compound, space group, system, experiment, theory, calculated bandgap energy [eV]
zinc-blende GaP, F-43m, +1.2% biaxial strain in the (001) plane, "unstrained GaP (zincblende, F-43m): band gap 2.27 eV (300 K, indirect)", PBE0@PBE, 2.69
cubic NaI, Fm-3m, -, "band gap 5.9 eV (rock salt, mostly low-temperature values)", PBE, 3.58
tetragonal NiSi3P4, I-42m, -, -, LDA, 0.26
zircon-type LuAsO4, -, -, -, PBE, 3.66
LaIrSi3, I4mm, -, "band gap 0 eV (a metal, no gap)", AM05, 0.00
B1 NbC, -, -, "band gap 0 eV (NaCl type, a metal, no gap)", RPBE, 0.00
tetragonal ordered Ga0.5Al0.5Sb, P-4m2, -, -, r2SCAN, 0.79
4H-C, -, -, "C (diamond, Fd-3m): band gap 5.5 eV", HSE06, 6.29
tetragonal SbGa2AlN4, P-4m2, -, -, HSE03, 0.00
antifluorite Li2Se, Fm-3m, -, -, GW (G0W0 from LDA), 4.40
Pt2Si, I4/mmm, +1.12% shear strain between [100] and [001], -, WC, 0.00
antifluorite Li2S, -, -, -, GW (G0W0 from PBE), 4.97
rock-salt LiCl, Fm-3m, -, "band gap 9.4 eV (rock salt, mostly low-temperature values)", GW (G0W0 from LDA), 9.26
cubic ZnSe, -, "(111) biaxial strain, ε = +1%", "unstrained ZnSe (zincblende, F-43m): band gap 2.67 eV", HSEsol, 2.25
hexagonal LaScO3, P-6m2, -, LaScO3 (Pnma): band gap 6.0 eV (onset of optical conductivity), GW (G0W0 from PBE), 2.97
ZrTi2TaN4, P4mm, -, -, r2SCAN, 0.00
trigonal SiC, P3m1, +1.5% biaxial (0001) strain at constant perpendicular cell length, unstrained SiC (phase not stated): band gap 3.23 eV (one of several polytypes), PBEsol, 0.60
zinc-blende ZnS, F-43m, "(001) biaxial strain, ε = +2.4%", "unstrained ZnS (cubic, F-43m): band gap 3.68 eV (298 K)", HSE06@PBE, 3.20
tetragonal ordered ZnS0.5Te0.5, P-4m2, "(001) biaxial strain, ε = +3%", unstrained ZnS0.5Te0.5 (alloy): band gap 2.36 eV, LAK, 1.65
rock-salt CaSe, Fm-3m, uniaxial [001] strain of +1%, unstrained CaSe (Fm-3m): band gap 3.85 eV, GW (G0W0 from PBE), 3.59
sellaite (MgF2), -, at a pressure of 9 GPa, "MgF2 (P42/mnm) at ambient pressure: optical gap 11.8 eV (single crystal, approximate one-photon absorption edge)", PBE, 7.39
cubic BAs, F-43m, -, "band gap 1.82 eV (cubic (zinc blende), single crystal, 300 K, UV-visible absorption)", GW (G0W0 from PBE), 1.73
cubic AlAs, -, "(110) biaxial strain, ε = -0.75%", unstrained AlAs (F-43m): band gap 2.17 eV (298 K), PBE, 1.41
wurtzite BP, -, "(11-20) biaxial strain, ε = -2.4%", "unstrained BP (adamantine, F-43m): band gap 2.0 eV (300 K)", GW (G0W0 from PBE), 1.19